When chalcopyrite CdGeAs2 ((001) plane strained biaxially by -0.75%) is calculated with r2SCAN (remark: doubtful: differences from other cells or methods may come from unequal k-meshes, smearings or other settings), the lowest zone-centre optic mode frequency (negative when imaginary) is 46.19 cm⁻¹.
In the lab, MoSSe (Janus 1H monolayer, P3m1) shows an optical gap of 1.75 eV (monolayer, 77 K, photoluminescence). When MoSSe (space group P-3m1) is calculated with r2SCAN+rVV10, the computed VBM–CBM gap is 0.66 eV.
When Mg2ZrSiO6 (space group R3) is calculated with rigid-ion Morse (force field), the lowest zone-centre optic mode frequency (negative when imaginary) is 196.7 cm⁻¹.
When TaNb2P3 (space group Cc) is calculated with PBE, the computed VBM–CBM gap is 0.00 eV.